Ni2ScSi2 [I4/mmm] by SevenNet-0 (machine-learned potential) => formation energy -0.82 eV per atom
LuNbO8Si2 [I-4m2] by DFT (PBEsol) => calculated smallest direct gap 2.941 eV
pyrochlore Lu2O7Ti2, +0.5% uniaxial deformation along [001] by r2SCAN meta-GGA => mean electronic relative permittivity 5.475, long-wavelength refractive index (mean over directions) 2.340, birefringence (extraordinary less ordinary index) 0.006
CsKNa2Se2 [P4mm] by PBEsol+D3(BJ) => calculated band gap 1.84 eV
AgLa2Rh2 [P2/m], +2.4% biaxial strain parallel to (001), zero out-of-plane strain by r2SCAN+SOC => density of states within about 0.2 eV of the Fermi level 0.542 states/eV per atom
AgInNi4 [Cmmm] by DFT (PBEsol) => elastic Debye temperature 343.0 K
InLaTe2 [R3m] by DFT (PBEsol) => elastic Debye temperature 149.9 K
Co4GaY [F-43m] by SCAN => magnetic moment 1.05 μB per atom; vs experimental value: Co4GaY (alloy, P6/mmm): saturation moment per atom 0.7167 μB (4 K, magnetisation to 9 T)
Sc2HfMn [P4/mmm] by DFT (PBEsol) => magnetic moment 0.42 μB per atom
Cu2HfPt [P4/mmm] by SevenNet-0 (machine-learned potential) (remark: without LO-TO splitting) => highest zone-center phonon 168 cm⁻¹
Ba3In4O9 [R-3] by HSE06 hybrid DFT => calculated band gap 3.09 eV
Al3Ga2O8 [C2/m] by HSE06 hybrid DFT => formation energy -2.41 eV per atom
F4Rb2Zn [I4/mmm], using the Rb2CdF4 cell parameters by rMS-RPBEl => calculated smallest direct gap 5.487 eV
Ge7PbSiSn [Cm] by MACE-MPA-0 (machine-learned potential) => transverse speed of sound in a polycrystal 2.178 km/s, elastic Debye temperature 245.8 K
Hg2SeTe3Zn2 [P3m1] by HSE06 hybrid DFT => calculated smallest direct gap 0.377 eV
CsKBr2 [R-3m], at 3 GPa by r2SCAN meta-GGA (remark: without LO-TO splitting) => highest zone-center phonon 154 cm⁻¹
Pb3ZnS3Te [Pm] by HISS => calculated smallest direct gap 2.037 eV, hole mass (harmonic mean over directions) 1.044 m_e
LaScNi4In2 [P-6m2] by PET-OMat-S (machine-learned potential) => volume 17.9 Å³ per atom
AgAuIn2Te4 [Fmm2] by DFT (PBEsol) (remark: doubtful) => mean electronic relative permittivity 9.661, long-wavelength refractive index (mean over directions) 3.108
RaAlInTe4 [I222] by HSE06 hybrid DFT (remark: without LO-TO splitting) => highest zone-center phonon 314 cm⁻¹
AlGaPt2Sr [I-4m2] by r2SCAN meta-GGA => resistivity times mean free path, ρλ (along c) 22.70 10⁻¹⁶ Ω m²
CaO6TiY2 [R3], using the CaIn2TiO6 cell parameters by vdW-DF-cx => calculated smallest direct gap 3.771 eV
CuO4S [I-4] by r2SCAN meta-GGA => volume 12.7 Å³ per atom; vs experimental value: CuO4S (Pnma): volume 11.36 Å³/atom (diffraction)
Co2Pt [P-3m1] by SOGGA11 => density of states within about 0.4 eV of the Fermi level 1.145 states/eV per atom, spin polarisation near the Fermi level -61.79 %, largest spin moment on one atom 1.799 μB
MoN6Ti5 [P4/mmm] by DFT (PBEsol) => volume 9.4 Å³ per atom
ZnWSe4 [C2/c] by rVV10 => formation energy -0.18 eV per atom
F2HNa3 [P-3m1] by LAK (remark: doubtful) => hole mass (harmonic mean over directions) 1.995 m_e
Ba2LuO6P [Fm-3m], +0.8% (001) biaxial strain by DFT (PBEsol) => calculated band gap 4.39 eV
GeRh2Ti [I4/mmm] by HISS => calculated band gap 0.00 eV
Sc3NiGa3Si2 [P-62m] by HSE06 hybrid DFT (remark: doubtful: it includes the strain energy of another functional's geometry) => formation energy -0.75 eV per atom
Ti3W5 [Pmm2] by PET-OMAD-S (machine-learned potential) => volume 15.9 Å³ per atom
HfPd2 [Fddd] by WC => calculated band gap 0.00 eV